Simulation summary

At the DFT-r2SCAN level, neutral antisite Li on the Na sublattice in ordered Na0.5Li0.5TaS2 in P-3m1, #164 (vs. pure elements, 72 atoms/cell) shows a formation enthalpy of -0.09 eV.
According to DFT-HSE06, the (101) surface of YHfCu4 in P4/mmm (9.3 Å film) has a work function of 4.20 eV.
At the DFT-PBEsol level, a slab cut parallel to the (100) plane of SnAuBa (thickness ≈ 10 Å, indices referred to the ordered cell, Pb substituted for the outermost Sn) shows a ⟨d_NN⟩ of 2.988 Å, a thickness t measured between outermost atomic centres of 7.909 Å and a nearest-neighbor distance between a substituted site and the rest of the film of 2.871 Å.
According to HISS, Mg2PtPd3 in Cmmm has an electronic density of states near the Fermi level (within about 0.4 eV) of 0.275 states/eV per atom.
According to DFT-r2SCAN, the (100) surface plane of ThP2S6 in P4_2/m, #84 (film thickness 13.9 Å) has a surface energy per unit area of 0.30 J/m2.
According to DFT-r2SCAN, a (100) film of Sc2Al3Ge2 (about 10 Å thick (on the ordered crystal's own axes), with Ga for the outermost Al) has an electronic density of states near the Fermi level (within about 0.2 eV) of 0.498 states/eV per atom.
At the PET-OMat-S (machine-learned potential) level, Sc3BiS6 in P21/m shows a modulus of rigidity (Hill average) of 33.01 GPa, an aggregate Young's modulus Y (VRH) of 85.39 GPa, a VRH Poisson's ratio of 0.293, a longitudinal sound speed in the polycrystalline material of 5.180 km/s, an aggregate shear-wave velocity V_S of 2.801 km/s and an elastic-constant Debye temperature T_D of 336.5 K.
At the GAM level, Ge substituting for Cu in delafossite LaCuO2 in R-3m (1 in 8) shows a net magnetic moment of the simulation cell (spin only) of 0.999 Bohr magnetons and a maximum site-projected spin moment of 0.159 Bohr magnetons.
In the lab, undoped TaYO4 (C2/c) shows a band gap of 5.0 eV (transmittance). At the HISS level, Mo at the Ta position in M-TaYO4 in C2/c, #15 (12.5% Mo-doped) (remark: doubtful) shows a calculated largest spacing between adjacent energy levels near the Fermi level of 3.221 eV.
At the BLYP level, the (100) surface plane of Pt4Si in P4/nmm, #129 (film thickness 5.9 Å) (remark: doubtful) shows an electronic density of states near the Fermi level (within about 0.2 eV) of 0.929 states/eV per atom.
According to mBEEF, a neutral N interstitial in Zr6RhAs2 in P31m (27-atom cell, from the pure elements) (remark: doubtful: it includes the strain energy of another functional's geometry) has a formation enthalpy of -1.52 eV.
At the HLE17 level, N substituting for O (site 3 of 5) in Lu2TiSiO7 in Cm (1 in 21) shows a net magnetic moment of the simulation cell (spin only) of 1 Bohr magnetons and a maximum site-projected spin moment of 0.659 Bohr magnetons.